First-principles data

| crystal | symmetry | system | experiment | theory | theoretical band gap E_g [eV] |
|---|---|---|---|---|---|
| Ta3Al | Cmcm | (010) surface, 14.2 Å film | bulk Ta3Al (phase not stated): band gap = 0 eV (metallic, no gap) | r²SCAN | 0.00 |
| AlB2-type WB₂ | - | - | WB2 (P63/mmc): band gap = 0 eV (metallic, no gap) | HSE | 0.00 |
| Sc3Au2Cu | P4/mmm | (101) surface, 12.6 Å film | - | HSE12s | 0.00 |
| CaMgP(100) surface | I4/mmm | 8.2 Å film | - | GGA-PBEsol | 0.00 |
| BeCN2 | I-42d | (110) surface, 8.1 Å film | - | HSE | 5.95 |
| Pt₄Cu₃Al(100) surface | C2/m | 7.9 Å film | - | HSE | 0.00 |
| ScIn3AlN5 | Imm2 | (100) surface, 3.4 Å film | - | HSE | 2.00 |
| Cd₅Se₄Te(100) surface | I4̄ | 9.7 Å film | CdSe0.8Te0.2 (alloy, P63mc): band gap = 1.56 eV (film, optical absorption) | HSE | 1.75 |
| Pt₃B₂(101̄0) surface | R3̄c | 3.4 Å film | - | HSE | 0.00 |
| SrPtPoO₆(112̄0) surface | P312 | 10.8 Å film | - | HISS | 1.73 |
| CrMn₂Co(110) surface | P4/mmm | 4.0 Å film | - | PBEsol+DMFT | 0.00 |
| TaWN(101̄0) surface | P31m | 18.0 Å film | - | HSE | 0.00 |
| Sc₄Ni₃Sn | C2/m | - | - | HSE | 0.00 |
| Na₂ZrTeO₆(112̄0) surface | R3̄ | 11.1 Å film | - | sX-LDA | 3.82 |
| TaCuZn₂ | P4mm | - | - | r²SCAN | 0.00 |
| SrLaGaO₄(100) surface | I4mm | 3.8 Å film | - | HSE | 4.09 |
| SrMgLaIn | F-43m | (110) surface, 11.2 Å film | - | HSE | 0.00 |
| InGaP2 | R-3m | (11-20) surface, 4.0 Å film | bulk InGaP2 (alloy, F-43m): band gap = 1.9 eV (295 K) | HSE | 1.23 |
| Y₃PtZn₂ | P3̄m1 | - | - | r2SCAN+SOC | 0.00 |
| PdNi3 | C2/m | (010) surface, 6.4 Å film | - | r²SCAN | 0.00 |
| Zr₂ZnIn(100) surface | I4/mmm | 4.3 Å film | - | HSE | 0.00 |
| Hf₂TaAu(110) surface | P4/mmm | 7.1 Å film | - | HSE | 0.00 |
| rutile SnO₂ | - | - | band gap = 3.5 eV (approximate) | DFT-LDA | 1.02 |
| Ga₂Al₂NP₃(112̄0) surface | R3m | 5.5 Å film | - | HSE | 1.45 |
| L12 TaRh₃ | - | - | - | HSE | 0.00 |
| Cs₃AgF₄ | Immm | - | - | HISS | 4.87 |
| La₃P₂(112̄0) surface | R3̄m | 8.3 Å film | - | WC | 0.00 |
| WMo3 | Fm-3m | (110) surface, 6.7 Å film | - | HSE | 0.00 |
| PdNi₅(112̄0) surface | P6̄m2 | 7.6 Å film | - | HSE | 0.00 |
| Ag₂SnSTe₂(100) surface | Cmc2₁ | 6.6 Å film | - | HSE | 1.74 |
| Cs₂TaI₆(111) surface | Fm3̄m | 6.6 Å film | - | r²SCAN | 0.00 |
| CsRbLi₂Mo₂O₈ | P3 | - | - | HSE | 6.22 |